Benchmark for ErTlS2 (R-3m)

Lattice constant c: measured: 22.47 Å (diffraction); 22.44 Å (diffraction) | calculated: GGA-PBEsol 21.72 Å
Density: measured: 6.9 g/cm³ (alpha-NaFeO2 type) | calculated: r²SCAN 7.06 g/cm³; r²SCAN+rVV10 7.19 g/cm³; GGA-PBE 6.94 g/cm³; GGA-PBEsol 7.379 g/cm³
Lattice constant a: measured: 3.96 Å (diffraction); 3.961 Å (diffraction); 4.02 Å (alpha-NaFeO2 type) | calculated: GGA-PBEsol 3.955 Å
Volume: measured: 25.41 Å³/atom (diffraction); 25.43 Å³/atom (diffraction) | calculated: MACE-MPA-0 (machine-learned potential) 26.04 Å³/atom; r²SCAN 25.61 Å³/atom; r²SCAN+rVV10 25.14 Å³/atom; HSE 25.95 Å³/atom; HISS 25.76 Å³/atom; GGA-PBE 26.06 Å³/atom; GGA-PBEsol 24.52 Å³/atom